DFT results

Task: estimate the r²SCAN+rVV10 result for CrBaO2F [Cmcm, No. 63].
Answer: mean atomic volume 13.7 A^3/atom

Q: What does r2SCAN give for SnGa2ZnAs4 [I-4, No. 82]?
A: The net magnetic moment μ is 0.00 μB/atom.

Task: estimate the r2SCAN result for LuAP [Imma, No. 74].
Answer: mean atomic volume 9.9 A^3/atom

Task: estimate the PBE result for AlBF6 [Fm-3m, No. 225].
Answer: bulk modulus B 143 GPa

Task: estimate the r²SCAN+U result for TiCu2F7 [P2_1, No. 4].
Answer: net magnetic moment μ 0.10 μB/atom

Task: estimate the r2SCAN result for Be2B2O5 [Cmc2_1, No. 36].
Answer: calculated smallest direct gap 8.58 eV

Task: estimate the r2SCAN result for SmNiBi [F-43m].
Answer: E_form -0.77 eV/atom

Q: What does r²SCAN+U give for TcCr2O6 [P4_2/mnm, No. 136]?
A: The theoretical density is 5.43 g/cc, the ΔE vs. competing phases is -29 meV per atom and the density of states at the Fermi energy is 0.16 per eV per atom.

Task: estimate the r²SCAN+rVV10 result for CuCr2O4 [I41/amd].
Answer: net magnetic moment μ 0.00 μB/atom
As measured, it has a net moment of 0.104 μB/atom (at 2 K, by SQUID magnetometry, on a powder).

Task: estimate the r²SCAN+U result for iron(III) fluoride [P6_3/mmc, No. 194].
Answer: net magnetic moment μ 0.00 μB/atom

Task: estimate the r²SCAN+U result for NbFeBr6 [P1, No. 1].
Answer: maximum local moment m_max 3.59 μ_B, magnetic polarization J 0.14 T and FM stabilisation energy against the most favourable competing order -9 meV per magnetic atom

Task: estimate the r2SCAN result for BeOsCoV [F-43m, No. 216].
Answer: E_form -0.29 eV/atom